Computed values

crystal & space group & system & theory & remark & result & expt. \\
\hline
CrB & Pnma, #62 & - & DFT (PBEsol) & - & minimum optical phonon frequency ω$_{min}$ at the Γ point (imaginary modes negative) 215.7 cm^-1 & - \\
YNiB2 & Amm2 & +0.75% uniaxial strain along [100] & CHGNet 0.3.0 (machine-learned potential) & - & minimum optical phonon frequency ω$_{min}$ at the Γ point (imaginary modes negative) 103.2 cm^-1 & - \\
CsKPdH$_{2}$ & I4mm, #107 & - & DFT (PBEsol) & - & Debye characteristic temperature from elastic data 134.9 K & - \\
Ba$_{2}$RuInO$_{6}$ & Fm-3m, #225 & (111) in-plane biaxial strain of +1% & HSE06 hybrid DFT & not the ground state & atomic volume 13.9 Å³ per atom & unstrained Ba2RuInO6 (P-3m1): volume = 14.34 Å³/atom (diffraction) \\
Z phase (NbCrN) & - & applied [100]–[001] shear of +3% & r2SCAN meta-GGA & - & mean nearest-neighbour distance 2.073 Å; shortest bond length from Cr to its first coordination sphere 2.037 Å; maximum first-shell Cr–neighbour separation r$_{max}$ 2.037 Å & - \\
Li2O & P42/mnm & - & DFT-LDA & - & E$_{form}$ -2.05 eV per atom & Li2O (anti-CaF2 type, Fm-3m): formation enthalpy = -599.1 kJ/mol, or -2.07 eV/atom \\
MoPt3Zn2 & P4/mmm & - & r2SCAN-L & - & DOS near E$_{F}$ (about ±0.4 eV) 0.466 states/eV per atom & - \\
Sr2P2O2S3 & C2/m & - & TASK & - & effective mass of electrons 0.45 m0 & - \\
Ruddlesden-Popper Ba$_{2}$SnO$_{4}$ & I4/mmm, #139 & +1.5% [100] uniaxial strain & G0W0+BSE & - & binding energy of the lowest Q = 0 exciton 0.514 eV; first bright exciton energy E$_{X}$ 4.759 eV; n$_{BSE}$(589 nm) 2.018 & - \\
CoAgInSe$_{3}$ & Cm, #8 & - & MACE-MPA-0 (machine-learned potential) & not the ground state & atomic volume 25.7 Å³ per atom & - \\
AgCuZnSiS$_{4}$ & I-4, #82 & - & HSE06 hybrid DFT & without LO-TO splitting & ω$_{max}$(Γ) 511 cm^-1 & - \\
MgHg$_{2}$Se$_{3}$ & P6$_{3}$mc, #186 & at the lattice parameters of MgCd$_{2}$Se$_{3}$ & OFR2 & doubtful: the gap is so narrow that the bands may be crossed or inverted & theoretical E$_{g}$ 0.06 eV & - \\